DFT results

The (11-20) surface of yttrium selenide fluoride (space group P63/mmc) (9.9 Å thin film) was studied in r2SCAN+SOC, where its theoretical bandgap equals 2.6 eV.

The (100) surface of CuInS2 (space group Pnma) (12.8 Å film) was studied in HSE06, where its theoretical bandgap equals 1.8 eV. When bulk CuInS2 (chalcopyrite, I-42d) is measured, the band gap is 1.53 eV (300 K).

The (101) surface of Tl2MnCl2Br4 (space group I4/mmm) (22.8 Å film) was studied in HSE06, where its theoretical bandgap equals 1.1 eV.

A (11-20) film of BaLaAu4 (about 7 Å thick (on the ordered crystal's own axes), with Ag for the outermost Au) was studied in PBEsol, where its theoretical bandgap equals 0.0 eV.

Within LC-ωPBE, Ga2Se2S3 (space group Cm) is found to have a theoretical bandgap of 7.5 eV.

Within HSE12, the (11-20) surface of As3Cd2KZn2 (space group R-3m) (4.2 Å thin film) is found to have a theoretical bandgap of 2.0 eV.

A (0001) film of titanium digermanide (thickness of about 11 Å, with substitution of the outermost Ti by Hf) was studied in HSE12s, where its theoretical bandgap equals 0.0 eV.

CaPSY (space group R3m) was studied in HSE06, where its theoretical bandgap equals 1.2 eV.

Within HSEsol, VZn2CdGa3 (space group C2/m) is found to have a theoretical bandgap of 0.0 eV.

Within HISS+SOC, the (010) surface of PbGe2F6 (space group C2/m) (13.9 Å film) is found to have a theoretical bandgap of 4.6 eV.

Within optPBE-vdW, the (100) surface of Pd2ZnIn2 (space group P4/mbm) (10.3 Å film) is found to have a theoretical bandgap of 0.0 eV.

Within M06, trigermanium tetranitride (space group I-43d) is found to have a theoretical bandgap of 4.2 eV.

Cr3W (space group Fm-3m) was studied in PBEsol+DMFT, where its theoretical bandgap equals 0.0 eV.

Ga4La3Pd2Pt2 (space group Immm) was studied in HSE06, where its theoretical bandgap equals 0.0 eV.

Within r²SCAN, the (110) surface of ordered Ag2Te0.5Se2.5 (space group I4/m) (6.2 Å thin film) is found to have a theoretical bandgap of 0.0 eV.

The (100) surface of SSe2Zn3 (space group I-4m2) (3.9 Å thin film) was studied in r2SCAN+D4, where its theoretical bandgap equals 2.9 eV.

Within PBEsol, the (001) surface of BaCuSi (space group P213) (6.5 Å thin film) is found to have a theoretical bandgap of 0.0 eV.

The (110) surface of Ir4Sc3Ti (space group P4/mmm) (10.9 Å thin film) was studied in HSE06, where its theoretical bandgap equals 0.0 eV.

Within M06-SX, Cd3HgO6Zn2 (space group C2/m) is found to have a theoretical bandgap of 0.7 eV.

A (11-20) film of AgBaPdZn (thickness of about 9 Å, with substitution of the outermost Ag by Mg) was studied in HSE06, where its theoretical bandgap equals 0.0 eV.

Within HSE12s, the (100) surface of MgNi2Si2 (space group I4/mmm) (11.4 Å thin film) is found to have a theoretical bandgap of 0.0 eV.

BO2SeY (space group Cmc21) was studied in LDA, where its theoretical bandgap equals 2.2 eV. In the lab, it shows a band gap of 3.45 eV (optical).

AgPd4Sn (space group C2/m) was studied in r2SCAN+D3(BJ), where its theoretical bandgap equals 0.0 eV.

The (100) surface of MgRh2Ni (space group I-4m2) (7.5 Å film) was studied in r2SCAN+rVV10, where its theoretical bandgap equals 0.0 eV.

Within r²SCAN, Rh2TiV (space group P4/mmm) is found to have a theoretical bandgap of 0.0 eV.

Within r²SCAN, Sc5Co4Ga (space group P4/mmm) is found to have a theoretical bandgap of 0.0 eV.

Pd6AuZn2 (space group Fmmm) was studied in HSEsol, where its theoretical bandgap equals 0.0 eV.

ordered K0.5Na0.5H (space group P4/mmm) was studied in HSE06@PBE, where its theoretical bandgap equals 3.5 eV.

Within HSE06, the (11-20) surface of HfTi2C2N (space group P3m1) (4.7 Å film) is found to have a theoretical bandgap of 0.0 eV.

Within HSE03, the (110) surface of W (space group Pm-3n) (11.6 Å film) is found to have a theoretical bandgap of 0.0 eV. Experimentally, bulk W (β, Pm-3n) has a band gap of 0 eV (a metal, no gap).

The (100) surface of PtZn3 (space group I4/mmm) (7.6 Å thin film) was studied in r²SCAN, where its theoretical bandgap equals 0.0 eV.

Within PBEsol, Co2Pt3 (space group I4/mmm) is found to have a theoretical bandgap of 0.0 eV.